First-principles data

r2SCAN+D4 gives Nb2ZrTe6 in P-31m, No. 162 a mean atomic volume of 28.6 Å³ per atom.

r2SCAN predicts that ordered W0.25Mo0.75Re in Pm, No. 6 has a mean atomic volume of 15.3 Å³ per atom.

r2SCAN+rVV10 predicts that InLiTe2 in Pmc21, No. 26 has a mean atomic volume of 32.6 Å³ per atom.

r2SCAN predicts that RuB2 in Pmmn has a mean atomic volume of 9.0 Å³ per atom. Experimentally, it has a volume of 8.97 Å³/atom (diffraction).

r2SCAN gives Ti3B4C in P63/mmc, No. 194 a mean atomic volume of 8.9 Å³ per atom.

r2SCAN gives Ti3P-type Nb3Si a mean atomic volume of 17.0 Å³ per atom. In the lab, it shows a volume of 16.95 Å³/atom (diffraction).

PBE0 predicts that ordered Ba0.125Sr0.875AcGaTiO6 in F-43m, No. 216 has a mean atomic volume of 12.1 Å³ per atom.

r2SCAN gives Y3Al3O11C in P63/mcm, No. 193 (NSP calculation) a mean atomic volume of 10.7 Å³ per atom.

r2SCAN predicts that Ru has a mean atomic volume of 13.5 Å³ per atom. When it is measured, the volume is 13.57 Å³/atom (diffraction).

r2SCANh predicts that LaDyTi2O5S2 in I4mm has a mean atomic volume of 15.4 Å³ per atom.

r2SCAN predicts that Nb2BeO4 in P63/mmc, No. 194 has a mean atomic volume of 10.4 Å³ per atom.

HSE06 predicts that aragonite-type LaBO3 has a mean atomic volume of 12.4 Å³ per atom. In experiments on it, the volume is 12.39 Å³/atom (296 K, diffraction).

HSEsol predicts that ScAs in P63/mmc, No. 194 has a mean atomic volume of 24.5 Å³ per atom. When ScAs (Fm-3m) is measured, the volume is 20.39 Å³/atom (diffraction).

r2SCAN gives Fr2CsH3 in P-3m1 a mean atomic volume of 33.8 Å³ per atom.

r2SCAN+U gives BaTiV2O6 in Cmc21 a mean atomic volume of 14.5 Å³ per atom.

r2SCAN gives NiMn3ThP12 in R-3, No. 148 a mean atomic volume of 14.3 Å³ per atom.